Within r2SCAN meta-GGA, ScIr2B2 in Fddd is found to have an E_form of -0.72 eV/atom.
The (001) surface of BaPaRhIr in Pmmn, no. 59 was studied in r2SCAN meta-GGA, where its work function Φ equals 1.92 eV.
Na2PbCl6 (sodium hexachloroplumbate) in P312, no. 149 was studied in r²SCAN+rVV10, where its mean atomic volume equals 26.3 A^3/atom.
Within r2SCAN meta-GGA, Li2PtSi3 in R-3m, no. 166 is found to have an E_form of -0.34 eV/atom.
Within r²SCAN+rVV10, KLuS2 (potassium lutetium sulfide) in R-3m, no. 166 is found to have a calculated density of 4.76 g/cc, a formation energy with respect to competing phases of -195 meV/atom and a cohesive energy of 5.07 eV/atom.
Within r²SCAN+rVV10, Ti9Al5N5 in P3m1 is found to have a calculated density of 4.34 g/cc, a formation energy with respect to competing phases of 35 meV/atom, a cohesive energy of 5.89 eV/atom and an electronic density of states at the Fermi level N(EF) of 0.46 per eV per atom.
chalcopyrite zinc silicon phosphide in I-42d, no. 122 was studied in r²SCAN+rVV10, where its net magnetic moment μ equals 0.00 μB per atom.
Within r2SCAN meta-GGA, the (010) surface of Ba2Pt2Ag in Cmce, no. 64 is found to have a surface energy per unit area of 0.58 J/m2.
The (001) surface of TaS2Br2 in P-1, no. 2 was studied in r²SCAN+rVV10, where its E_vac − E_VBM (semilocal DFT) equals 5.36 eV and its semi-local DFT electron affinity (EA) equals 3.73 eV.
Experimentally, YVO4 (I41/amd) has a volume of 13.28 Å³/atom (diffraction). Within r2SCAN meta-GGA, scheelite-type yttrium orthovanadate is found to have a mean atomic volume of 11.8 A^3/atom.
ZnAl2Rh2O7 in R3m, no. 160 was studied in TASK, where its calculated difference between the minimum direct gap and the fundamental gap with the TASK functional equals 0.20 eV.
chalcopyrite copper aluminum disulfide was studied in HSE06 hybrid DFT, where its net magnetic moment μ equals 0.00 μB per atom.
Sn impurity in the Si(001) surface at I chemical potential Δμ = −0.12 eV was studied in LDA, where its surface free energy equals 0.267 J/m2, its average surface stress f equals -0.0825 N/m, its phase-boundary distance equals 1 eV and its E_seg equals -0.461 eV.
Within r²SCAN+rVV10, CaV2O6 (calcium metavanadate) in C2/m, no. 12 is found to have a mean atomic volume of 13.4 A^3/atom.
In2ZrBr6 in P4/mnc, no. 128 was studied in vdW-DF-cx, where its E_form equals -1.10 eV/atom.
ScOI (scandium oxyiodide) in P4/nmm, no. 129 was studied in r²SCAN+rVV10, where its net magnetic moment μ equals 0.00 μB per atom.